Pt2S4Te2Ti [C2/m] by r2SCAN+D3(BJ) => ΔEf -0.63 eV atom⁻¹
CaCu2LaPb2 [P-3m1] by HSE06 => ΔEf -0.47 eV atom⁻¹
AlHfTi6 [P-6m2] by WC (remark: doubtful: it includes the strain energy of another functional's geometry) => ΔEf -0.06 eV atom⁻¹
AuGaSe4Zn2 [Amm2] by MACE-MPA-0 (machine-learned potential) => ΔEf -0.47 eV atom⁻¹
AlB2-type B2Mg by RPA@r2SCAN => ΔEf -0.18 eV atom⁻¹ [measured: formation enthalpy = -51.5 kJ/mol (calorimetry)]
In3PdPt [P2/m] by PET-OMat-S (machine-learned potential) => ΔEf -0.46 eV atom⁻¹
CNi2 [P42/mnm] by r2SCAN => ΔEf 0.15 eV atom⁻¹
As6BiRb3Se12 [P-3] by HSE06 => ΔEf -0.50 eV atom⁻¹
CoGe4Ir2Pd [Pm] by r2SCAN (remark: doubtful: it includes the strain energy of another functional's geometry) => ΔEf -0.34 eV atom⁻¹
IrRu5TaTi [Pmm2] by PBEsol => ΔEf -0.28 eV atom⁻¹
ordered In0.5Ga0.5As0.75Sb0.25 [Fmm2] by PBEsol => ΔEf -0.19 eV atom⁻¹
CrFe4Rh [F-43m] by LDA (remark: doubtful) => ΔEf 0.02 eV atom⁻¹
LuMn2Sn2 [I4/mmm] by r2SCAN (remark: not the ground state) => ΔEf -0.22 eV atom⁻¹
Co3MoTi4 [P4/mmm] by RPA@r2SCAN => ΔEf -0.24 eV atom⁻¹
FO3Sr2Y [P4/nmm] by PBEsol => ΔEf -3.23 eV atom⁻¹
ordered K0.5Na0.5TaO3 [Amm2] by SevenNet-0 (machine-learned potential) => ΔEf -2.69 eV atom⁻¹
hexagonal Gd2O3 [P-3m1] by SevenNet-l3i5 (machine-learned potential) => ΔEf -3.44 eV atom⁻¹ [measured: Gd2O3 (Ia-3): formation enthalpy = -1819.6 kJ/mol, or -3.7718 eV/atom (298.15 K)]
Ti5Zr [Amm2] by r2SCAN => ΔEf 0.04 eV atom⁻¹
Y2CBrCl [Cm], Cm order by r2SCAN+D3(BJ) => ΔEf -1.81 eV atom⁻¹
BaTiS3 [Pm-3m] by TM => ΔEf -1.80 eV atom⁻¹
Au2Sn3 [P63/mmc] by SCAN (remark: doubtful: it includes the strain energy of another functional's geometry) => ΔEf -0.19 eV atom⁻¹
AlGa5N3P3 [P3m1] by PBEsol => ΔEf -0.34 eV atom⁻¹
Fe2Pd7 [P-62m] by PET-OMat-S (machine-learned potential) => ΔEf -0.07 eV atom⁻¹
RbKC2 [P-1] by PBEsol+D3 (remark: doubtful: it includes the strain energy of another functional's geometry) => ΔEf 0.38 eV atom⁻¹